Simulation summary

PET-MAD-S 1.6 (machine-learned potential) gives VInBa₂O₆ (P4/mmm) a mean atomic volume of 13.6 Å3/atom.
PBE predicts that NiCoGeSi (Pmn2₁) (-1.5% strain applied along the [100] axis) has a lattice parameter a of 3.203 Å, a cell length b of 5.357 Å, a lattice parameter c of 5.903 Å, a calculated density of 7.159 g/cm3, an avg. NN distance rNN of 2.307 Å and a minimum distance from Si to its nearest neighbors of 2.261 Å.
PBEsol gives Zr2CN (P4/mmm) (+3% uniaxial strain along [001], other dimensions held) an avg. NN distance rNN of 2.307 Å, a minimum distance from C to its nearest neighbors of 2.307 Å and a longest C bond length in the first coordination shell of 2.375 Å.
PBEsol predicts that LuIn2Ga (P4/mmm) has a mean atomic volume of 21.4 Å3/atom.
r2SCAN+D4 predicts that ordered In₀.₅Ga₀.₅Se₀.₅S₀.₅ (P3m1) has a me* of 0.16 m0.
PBEsol predicts that caustic soda (Pbcm) ((010)-plane biaxial strain: +0.75%) has a mean atomic volume of 9.7 Å3/atom. In experiments on unstrained NaOH (P21/m), the volume is 10.98 Å³/atom (diffraction).
PBE+D3 predicts that ordered Mg₀.₂Zn₀.₈Te (R3m) has a ΔEf of -0.40 eV atom⁻¹.
PBEsol gives copper selenophosphate (Pmn2₁) ((100)-plane biaxial strain: -0.5%) a mean atomic volume of 19.9 Å3/atom. When unstrained Cu3PSe4 (Pmn21) is measured, the volume is 20.39 Å³/atom (diffraction).
rev-vdW-DF2 predicts that an atomically thin sheet of SnZrS₄ has an ionisation energy of 6.70 eV.
PBE0@PBE gives ordered Mg₀.₅Zn₀.₅O (R3̄m) (+1.5% strain applied along the [0001] axis) a calculated Eg of 4.76 eV. Measurements on Mg0.5Zn0.5O (alloy) find a band gap of 4.5 eV (film, metastable solid solution).
r2SCAN gives ordered Sn₀.₅Ge₀.₅Te₂ (Cmc2₁) a calculated density of 5.873 g/cm3, an avg. NN distance rNN of 2.768 Å, a lattice parameter a of 4.196 Å, a cell length b of 15.89 Å, a lattice parameter c of 11.90 Å and a mean distance between the tin site and the 8 closest atoms of 3.238 Å.
PBEsol predicts that In₂S₂Se (Cc) ((001)-plane biaxial strain: -1.5%) has a mean atomic volume of 22.7 Å3/atom.
RPBE predicts that Hg2SnSe4 (I-4) has a ΔEf of -0.36 eV atom⁻¹.
PET-OMAD-S (machine-learned potential) predicts that HgZnSSe (R3m) (remark: without LO-TO splitting) has an ω_max(Γ) of 316 cm-1.
HSE06@PBE gives trigermanium tetranitride (I4̄3d) (-2.4% strain applied along the [110] axis) a calculated minimum direct energy gap of 3.374 eV.
HSE06 gives Pb₂CuRbCl₆ (P4/mmm) a calculated Eg of 2.65 eV.
PBE gives NiPdPtMn₃ (Pmm2) (remark: not the ground state) a ΔEf of -0.18 eV atom⁻¹.
PBEsol predicts that BaPbSn2O6 (P4/mmm) has a mean atomic volume of 13.8 Å3/atom.
PBE gives Ga₂YLaO₆ (P4/mmm) a shear modulus (VRH average) of 96.69 GPa, a Hill-averaged Young's modulus of 245.8 GPa, a single-crystal elastic constant C11 of 307.2 GPa, a single-crystal elastic constant C12 of 117.8 GPa and a single-crystal elastic constant C13 of 111.4 GPa.
optB86b-vdW gives GaHgSeTe (P4/mmm) a D(E) averaged from about 0.2 eV below to about 0.2 eV above EF of 0.424 states/eV per atom and a Fermi-surface average of vF of 7.931 10⁵ m/s.
PBEsol predicts that AgW (Pm3̄m) has a calculated density of 15.12 g/cm3, an avg. NN distance rNN of 2.750 Å, a lattice parameter a of 3.176 Å and a closest interatomic contact involving tungsten of 2.750 Å.
LDA gives MgCdZnO3 (P3m1) (+1% biaxial strain in the (11-20) plane) a mh* (harmonic average over directions) of 1.125 m0, a strain energy Es of 1.920 meV per atom and a ⟨σ∥⟩ (tension positive) of 2.896 GPa.
PBEsol predicts that spinel Y₂CdSe₄ has a calculated minimum direct energy gap of 0.494 eV.
PBEsol predicts that Sn₆SSe₂Te₃ (C2/m) has a calculated density of 6.322 g/cm3, an avg. NN distance rNN of 2.976 Å, a lattice parameter a of 7.464 Å, a cell length b of 12.93 Å, a lattice parameter c of 7.426 Å and a ∠(a, c) of the conventional cell of 109.6 °.